Simulation summary

| Compound | Space group | System | Theory | Result | measured |
|---|---|---|---|---|---|
| (001)-oriented CaAl2O4 surface | P2_1/m, #11 | - | r²SCAN+rVV10 | γ_surf 1.46 J/m^2 | - |
| wurtzite CdS | P63mc | temperature: 300 | Boltzmann equation in r²SCAN+rVV10 | directionally averaged lattice thermal conductivity κL at 300 K from the r2SCAN phonon BTE 10.34 W/m·K; lowest directional κL at 300 K (r2SCAN, phonon BTE) 10.12 W/m·K; anisotropy factor κ_lat(max)/κ_lat(min) at T = 300 K from the BTE with the r2SCAN meta-GGA 1.06; r2SCAN Boltzmann-equation mean phonon linewidth relative to frequency at 300 K 0.90 %; relative coherence contribution to the lattice thermal conductivity at 300 K (BTE, r2SCAN) 0.44 % | thermal conductivity = 15.9 W/(m K) (hexagonal, single crystal, 298 K) |
| Ba5(BO3)3(CN) | C222_1, #20 | - | strained cells' levels (r²SCAN, without spin-orbit coupling) | deformation potential constant for holes 1.6 eV | - |
| NaBa2O | Cmme, #67 | - | r²SCAN+rVV10 | heat of formation -1.44 eV per atom | - |
| CaGeTe2 | P4/mmm, #123 | - | r²SCAN+rVV10 | cell volume per atom 29.4 A^3/atom | - |
| NaInS2 | R-3m, #166 | - | HSE06 | computed direct gap Eg^dir 3.05 eV | - |
| B2 ZrCo | Pm-3m, #221 | - | r²SCAN | heat of formation -0.32 eV per atom | formation enthalpy = -71.6 kJ/mol (298 K, direct synthesis calorimetry) |
| Cu2HfGa | P6_3/mmc, #194 | - | Eliashberg theory (on r²SCAN's linear response, with PBEsol's spin-orbit correction) | Sommerfeld constant from r2SCAN with any spin-orbit coupling correction included 5.03 mJ/(mol K²); anisotropic Eliashberg Tc (r2SCAN, with any spin-orbit correction) 0.2 K; electron-phonon coupling parameter λel-ph 0.38; Tc (isotropic Migdal–Eliashberg) 0.2 K; intrinsic London penetration depth 58 nm; ξ_clean (r²SCAN, incl. spin-orbit coupling correction, if any) 2971 nm | - |